| Formula | Symmetry | Case | measured | Method | Remark | Result |
|---|---|---|---|---|---|---|
| gallium indium nitride (Ga₂InN₃) | P2₁/m, monoclinic | - | - | RPBE | doubtful | density of states within about 0.4 eV of the Fermi energy 0.013 states/eV per atom |
| In₂Ge₂O₇ | Fd3̄m, cubic | substitutional Sb on the Ge site, 1 out of 8 | undoped In2Ge2O7 (C2/m): band gap 4.43 eV | PBE | - | calculated maximum gap around the Fermi energy 0.820 eV; calculated occupied-unoccupied gap 0.000 eV |
| CuZn2As2O8 | P-1 | - | - | PBE+D3(BJ) | - | net magnetic moment μ 0.08 μ_B/atom |
| manganese mercury sulfide (Mn₂HgS₃) | Imm2, orthorhombic | - | - | PET-OMat-S (machine-learned potential) | - | B0 55 GPa |
| Ti | - | thin (101̄0)-oriented layer, ca. 13 Å thick, outermost titanium exchanged for cobalt | - | PBEsol | - | calculated band gap 0.00 eV |
| MgSO₄ | Cmcm, orthorhombic | neutral antisite Mg on the S sublattice, simulation box of 36 atoms | - | PBEsol | doubtful: the run may have ended in a false, metastable or unconverged electronic or spin state | net spin magnetic moment per cell 4.003 Bohr magnetons |
| ordered Ga₀.₅Al₁.₅O₃ | R3, rhombohedral | neutral Ga vacancy, simulation box of 40 atoms | Ga0.5Al1.5O3 (alloy, R-3c): band gap 7.88 eV (film, XPS energy-loss onset) | revPBE | - | calculated maximum gap around the Fermi energy 4.319 eV; calculated occupied-unoccupied gap 0.000 eV |
| mäkinenite (NiSe) | - | - | a = 10.007, c = 3.333 Å (γ, millerite type, hexagonal axes, X-ray powder diffraction), density 7.114 g/cm³ (γ, millerite type, powder, X-ray) | PBEsol | - | a 9.833 angstrom; c-axis length 3.288 angstrom; theoretical density 7.473 g/cm³; average nearest-neighbour interatomic distance 2.341 angstrom; shortest nearest-neighbor distance 2.341 angstrom |
| SiGe | Cm | neutral Ge-on-Si antisite (site 4 of 5), 30-atom cell | Si0.5Ge0.5 (alloy, amorphous): optical gap 1.45 eV (film, hydrogenated a-Si,Ge:H, about 50 at.% Ge, glow discharge, Tauc plot) | GFN1-xTB (tight binding) | - | calculated maximum gap around the Fermi energy 0.306 eV; calculated occupied-unoccupied gap 0.306 eV |
| tantalum niobium carbide (Ta₅NbC₆) | P2/m, monoclinic | - | - | optB86b-vdW | doubtful: it includes the strain energy of another functional's geometry | formation energy -0.68 eV atom⁻¹ |
| ThCoPb | P-62m | - | - | r2SCAN | - | average volume per atom 21.9 Å^3/atom |
| GeSn₃Si₂N₈ | Pm, monoclinic | - | - | PBE | - | formation energy -0.18 eV atom⁻¹ |
| potassium sodium telluride (KNaTe) | Pnma, orthorhombic | - | - | HSE06@PBE | - | calculated direct band gap 2.679 eV |
| intermetallic AgSn₂ | Fm3̄m, cubic | substitutional In on the Sn site, 1 out of 16 | - | r2SCAN | - | energy of substitution -0.30 eV |
| (110)-oriented intermetallic RuCuAl₂ surface | P4/mmm, tetragonal | 6.4-Å-thick slab | - | LDA | - | surface energy 1.93 J/m2 |
| TiO2-II | Pbcn | (001) surface, 4.9 Å film | - | PBEsol | - | average nearest-neighbour interatomic distance 1.800 angstrom; z_max − z_min of the slab's atomic positions 3.972 angstrom; shortest nearest-neighbor distance 1.794 angstrom |